Computed values

## Na2IrF6 (P-31m)
LDA results
magnetic moment: 0.1 μB per atom

## FeCo$_2$InN (P4/mmm, #123)
r2SCAN results
remark: doubtful
bulk modulus: 202 GPa

## Co$_5$PdAl$_6$ (Cmmm, #65)
PBEsol results
formation energy: -0.6 eV per atom

## ordered TiSbTe$_{0.5}$Se$_{0.5}$ (Imm2, #44), at 1 gigapascals
r2SCAN results
volume: 22 Å³ per atom

## RbTe (Pbam), +0.8% uniaxial strain along [100]
PBEsol results
lattice constant a: 5.773 Å
lattice constant b: 10.90 Å
lattice constant c: 4.845 Å
density: 4.640 g/cm³
mean distance to the nearest neighbour: 3.190 Å
shortest distance from Rb to its first shell of neighbours: 3.539 Å
experiment: RbTe (Pbam): a = 5.854 Å (powder, Rietveld refinement, on the paper's own axes)

## Sn$_5$Te$_7$ (P$\bar{3}$m1, #164)
r2SCAN results
density of states within about 0.4 eV of the Fermi level: 0.491 states/eV per atom

## ordered Sr$_5$N$_2$Se$_{0.5}$S$_{1.5}$ (P1, #1)
HSE06 results
computed smallest direct gap: 1.728 eV
hole mass (harmonic mean over directions): 2.002 m_e

## PuSi (Pnma, #62)
MACE-MPA-0 (machine-learned potential) results
formation energy: -0.6 eV per atom